Simulation summary

orthorhombic TaZr2MoP4 (tantalum zirconium molybdenum phosphide) [Pmm2, #25], fixed TaNb2MoP4 cell by r2SCAN+D3(BJ)-ATM => electronic density of states near the Fermi level (within about 0.2 eV) 0.554 states/eV per atom
orthorhombic tantalum diboride [Pmmn, #59] by r2SCAN meta-GGA => volume 10 A^3/atom; vs experiment: TaB2 (P6/mmm): volume = 8.98 Å³/atom (diffraction)
hexagonal intermetallic VPtGa [P63/mmc, #194] by r2SCAN+SOC (remark: not the ground state; doubtful) => electronic density of states near the Fermi level (within about 0.2 eV) 1.018 states/eV per atom
orthorhombic Cd2Be2SeTe3 [Fmm2, #42] by PET-OMAD-S (machine-learned potential) (remark: without LO-TO splitting) => highest phonon wavenumber at q = 0 (without LO–TO splitting) 463 cm^-1
cubic TiRhAs (titanium rhodium arsenide) [F-43m, #216] by GGA-PBEsol => volume 16 A^3/atom; vs experiment: TiRhAs (Pnma): volume = 14.88 Å³/atom (diffraction)
cubic Pt6CuSb (platinum copper antimonide) [Fm-3m, #225] by PET-OMat-S (machine-learned potential) => ΔEf -0.2 eV per atom
tetragonal intermetallic WRh [P4/mmm, #123] by HSE06 hybrid DFT (remark: doubtful: it includes the strain energy of another functional's geometry) => ΔEf -0.2 eV per atom
monoclinic Au4Ca2Ba2As3P [Cm, #8] by PET-OMAD-S (machine-learned potential) => polycrystalline transverse sound velocity 2.079 km s⁻¹, elastic Debye temperature θD 239.8 K
β-MoGe2 [I4/mmm], -0.8% uniaxial strain along [001] by r2SCAN+D3(BJ) => electronic density of states near the Fermi level (within about 0.2 eV) 0.129 states/eV per atom, strain energy Es 1.101 meV per atom, uniaxial stress σ (positive in tension) -3.065 GPa
orthorhombic intermetallic ZrSc [Pbcm, #57], m/n superlattice, m = 2, n = 2 by r2SCAN meta-GGA => crystallographic density Dx 4.708 g cm⁻³, mean distance to the closest neighbouring atom 3.169 Å, a-axis length 6.652 Å, lattice parameter b 5.639 Å, c-axis lattice parameter 5.123 Å, mean bond length at the Zr site for 12-fold coordination 3.220 Å
orthorhombic RbAuS (rubidium gold sulfide) [Cmcm, #63] by GGA-PBEsol => volume 29 A^3/atom; vs experiment: volume = 29.63 Å³/atom (diffraction)
tetragonal silicon arsenide [I4mm, #107] by PET-OMat-S (machine-learned potential) => lowest optical-branch frequency at the BZ center (negative for an imaginary mode) 219.9 cm^-1
tetragonal aluminum monoxycarbide [I-42d, #122] by GGA-PBEsol => mh* (harmonic average over directions) 1.279 m0, polycrystalline shear modulus in the Voigt-Reuss-Hill approximation 77.75 GPa, polycrystalline Young's modulus (Hill) 200.6 GPa, c11 196.9 GPa, c12 147.6 GPa
tetragonal intermetallic Sc2CoIn [P4/mmm, #123], -0.5% biaxial strain parallel to (100) by WC => electronic density of states near the Fermi level (within about 0.2 eV) 0.478 states/eV per atom, mean Fermi speed 4.300 10⁵ m/s, spin polarisation in the vicinity of the Fermi level 16.50 %, max. atomic spin moment ms 0.944 μB
monoclinic intermetallic V3Zn6AlGa2 [C2/m, #12] by r2SCAN meta-GGA => electronic density of states near the Fermi level (within about 0.4 eV) 0.328 states/eV per atom, highest Γ-point phonon frequency of the simulation cell 355.4 cm^-1, excess enthalpy over a mechanical mixture of P4/mmm VZn2Ga and P4/mmm VZn2Al 0.820 meV per atom
monoclinic ScGaAl2N4 (scandium gallium aluminum nitride) [Pm, #6] by GGA-PBEsol => volume 12 A^3/atom
AgHg2InTe4 [I-42m] by HSE06 hybrid DFT => calculated direct gap Eg,dir 0.436 eV
trigonal Th2NAsO [P3m1, #156], +0.5% biaxial strain parallel to (0001) by PBEsol+SOC => calculated direct gap Eg,dir 0.937 eV
TiCu5 [Cmmm] by GGA-PBEsol => elastic Debye temperature θD 359.7 K
Th2N2Se [P-3m1] by r2SCAN meta-GGA => lowest optical-branch frequency at the BZ center (negative for an imaginary mode) 97.69 cm^-1, ⟨ε∞⟩ 7.386, directionally averaged long-wavelength refractive index 2.718
Sn2O3 [P21/c] by r2SCAN+rVV10 => volume 14 A^3/atom
Rb2Li2GeO4 [C2/m] by MACE-MPA-0 (machine-learned potential) => lowest optical-branch frequency at the BZ center (negative for an imaginary mode) -118.6 cm^-1
hexagonal antiperovskite Ba3NBi by GGA-PBEsol => calculated VBM–CBM gap 0.7 eV
tetragonal Mg2HgN2 (magnesium mercury nitride) [I4/mmm, #139] by PBEsol+D3(BJ) => volume 12 A^3/atom